First-principles data

Crystal & Symmetry & Case & Functional & Remark & Computed electronic band gap [eV] & experiment \\
\hline
ordered Ga$_{0.4}$Al$_{0.6}$As & Cm, #8 & -0.8% uniaxial strain along [100] & HSE03 & - & 1.87 & - \\
ordered Mg$_{0.25}$Hg$_{0.75}$S$_{0.5}$Te$_{0.5}$ & R3m, #160 & -2% biaxial strain in the (0001) plane & HSE06 & - & 0.00 & - \\
Cu1 In2 P1 Se2 & I$\bar{4}$m2, #119 & at 2 GPa & WC & - & 0.00 & - \\
Hf1 Se2 & I$\bar{4}$2d, #122 & - & SCAN+rVV10 & - & 1.97 & Hf1 Se2 (1T octahedral layered, P-3m1): band gap 1.13 eV \\
Ca2SSe & R-3m & -1.5% biaxial strain in the (0001) plane & HSE06 & - & 3.00 & - \\
Cs1 Hg1 Rb1 Te1 & F$\bar{4}$3m, #216 & - & B3LYP & - & 2.83 & - \\
As6 In7 P1 & R3m, #160 & -2% uniaxial strain along [11-20] & HISS & - & 0.86 & - \\
K1 Te1 & Pbam, #55 & - & revPBE0 & - & 2.19 & - \\
Ga1 K1 O2 & P$\bar{3}$m1, #164 & - & mBJ & - & 5.55 & - \\
ordered Hf$_{0.5}$Ti$_{0.5}$S$_2$ & P$\bar{3}$m1, #164 & +1.2% biaxial strain in the (0001) plane & r2SCAN0 & - & 2.01 & - \\
Ca2 Cd1 O6 S1 & R$\bar{3}$, #148 & - & B3LYP & - & 4.07 & - \\
Al6 As5 P1 & C222, #21 & - & B1WC & - & 2.09 & - \\
Pb1 Si1 Sn2 & P3m1, #156 & - & HSE06 & - & 0.00 & - \\
As1 Au1 Se1 & Cm, #8 & on the lattice of AuAsTe & HSE06+D3(BJ) & - & 0.00 & - \\
As1 Sc1 Se3 & P2$_1$/m, #11 & - & HSE06 & - & 1.31 & - \\
In1 Na1 Se3 Zr1 & P2$_1$/m, #11 & - & PBEsol & doubtful: the gap is so narrow that the bands may be crossed or inverted & 0.06 & - \\
θ-Al$_2$O$_3$ & C2/m, #12 & +1% biaxial strain in the (001) plane & r2SCAN+D4 & - & 5.42 & unstrained Al2O3 (θ, C2/m): band gap 7.4 eV \\
Ga1 O4 V1 & C2/m, #12 & on the lattice of AlVO4 & HSE06 & - & 3.68 & - \\
Ta3GeC & Cmcm & - & vdW-DF & - & 0.00 & - \\
D019 WCo$_3$ & - & -2% uniaxial strain along [0001] & LDA+SOC & - & 0.00 & - \\
Mg3ZnS2SeTe & Pm & - & HISS & - & 3.35 & - \\
RbMoF6 & R-3 & - & TASK & - & 0.47 & - \\
α-N & Pa$\bar{3}$, #205 & at 3 GPa & vdW-DF3-opt1 & - & 6.43 & N2 (Pa-3): optical gap 8.5 eV (film, 6 K, VUV absorption) \\
K1 La1 Rb1 S4 Y1 & P2/m, #10 & - & HSE06 & - & 3.37 & - \\
ordered AlP$_{0.5}$Sb$_{0.5}$ & P3m1, #156 & +3% biaxial strain in the (0001) plane, other dimensions held & mBJ+SOC & - & 0.56 & - \\
Ag1 Cs1 Rb1 Sb1 & Ama2, #40 & +1.5% biaxial strain in the (001) plane & HSE06 & - & 1.70 & - \\
HfZr2O6 & P-31m & - & r2SCANh & - & 4.73 & - \\
Cd2SrWO6 & C2/m & - & DD-RSH-CAM+SOC & - & 4.47 & - \\
ordered In$_{0.25}$Ga$_{0.75}$As$_{0.75}$P$_{0.25}$ & Pm, #6 & - & HSE06 & - & 1.25 & - \\
K3 Lu1 O8 Ta2 & P$\bar{3}$m1, #164 & - & HSE06 & - & 5.89 & - \\
Ba3 S1 Se2 & C2/c, #15 & on the lattice of Pb3SSe2 & r2SCANh & - & 2.35 & - \\
ordered Cd$_{0.25}$Zn$_{0.75}$S$_{0.75}$Se$_{0.25}$ & R3m, #160 & - & RS-DDH & - & 2.53 & - \\